Compound & Space group & System & Theory & Volume [Å³/atom] & expt. \\
\hline
tetragonal Cd4 O4 P1 Y1 & P4/mmm, no. 123 & ε_biax = +2.4% in the (001) plane & CHGNet 0.3.0 (machine-learned potential) & 17.2 & - \\
orthorhombic K1 O6 Sc1 Zr2 & Pmm2, no. 25 & - & PBEsol & 14.2 & - \\
cubic Ni3 Si1 Zn1 & Pm-3m, no. 221 & - & LDA & 13.6 & - \\
tetragonal Fe1 Ni3 & I4/mmm, no. 139 & -0.75% axial strain in the [110] direction & EAM (force field) & 10.5 & unstrained Fe1 Ni3 (Pm-3m): volume = 11.14 Å³/atom (diffraction) \\